Computed values

With PW91, we obtain for ZrVSe4 in P4/mmm, #123 (remark: doubtful) a density of states within about 0.2 eV of the Fermi level of 0.458 states/eV per atom and a spin polarisation near the Fermi level of 51.46 %.
Calculations on MgLi in R-3m, #166 with SevenNet-l3i5 (machine-learned potential) yield a formation energy of 0.0 eV/atom.
Calculations on NaLaZr2O6 in Cm with LDA (remark: without LO-TO splitting) yield a highest zone-center phonon of 778 cm-1.
Calculations on RhCu in P-6m2, #187 with SevenNet-l3i5 (machine-learned potential) yield a bulk modulus of 198 GPa.
Calculations on InGaSb2N4 in R3m, #160 (constrained to the InGaAl2N4 lattice) with PBE yield a mean distance to the nearest neighbour of 1.975 Å and a mean distance from the Sb site to its 4 nearest neighbours of 2.196 Å.
With PBEsol, we obtain for PbHgSSe in P4/mmm a volume of 24 Å³/atom.
Calculations on Cr2AlB2 in Cmmm with PBEsol yield a density of 5.484 g/cm³, a mean distance to the nearest neighbour of 2.010 Å, a lattice constant a of 2.902 Å, a lattice constant b of 10.98 Å, a lattice constant c of 2.901 Å and a mean distance from the Cr site to its 6 nearest neighbours of 2.152 Å. Experimentally, it has a = 2.939, b = 11.06, c = 2.971 Å (powder X-ray diffraction, on the paper's own axes).
Calculations on Hf2NbMoN4 in P3m1, #156 (under biaxial strain of +0.8% in the (0001) plane) with LDA yield a density of states within about 0.2 eV of the Fermi level of 0.501 states/eV per atom.
With PET-MAD-S 1.6 (machine-learned potential), we obtain for Mg5S3Se2 in R3m, #160 a volume of 24 Å³/atom.
Calculations on RbFe2In9 in Cmmm, #65 with PBE yield a magnetic moment of 0.0 μB/atom.
With PBE, we obtain for Sn3GeO8 in Cm a formation energy of -1.4 eV/atom.
Calculations on CaIr2As2 in I4/mmm, #139 (constrained to the CaCo2As2 lattice) with SCAN yield a density of states within about 0.2 eV of the Fermi level of 0.434 states/eV per atom.